Calculated properties

When orthorhombic Ni3Ti [Fmmm, #69] is calculated with HSE06, the volume is 11.4 Å³ per atom. When Ni3Ti (P63/mmc) is measured, the volume is 11.67 Å³/atom (diffraction).

We ran TM on AlGaPSb [Pmc21] and found that its volume is 24.1 Å³ per atom.

We ran PBEsol on monoclinic SnCdAg2SeSTe2 [Cm, #8] and found that its volume is 28.9 Å³ per atom.

When TiIrCu2 [P4/mmm] is calculated with PET-OMat-S (machine-learned potential), the volume is 13.4 Å³ per atom.

When NaScRuH6 [F-43m] is calculated with r²SCAN, the volume is 8.5 Å³ per atom.

When KSnAlF6 [P1] is calculated with r²SCAN, the volume is 14.3 Å³ per atom.

We ran PBEsol on rhombohedral strontium hafnium oxide [R-3, #148] (+2% biaxial strain parallel to (0001)) and found that its volume is 14.9 Å³ per atom.

We ran optPBE-vdW on PtRh3 [Cmmm] and found that its volume is 14.6 Å³ per atom.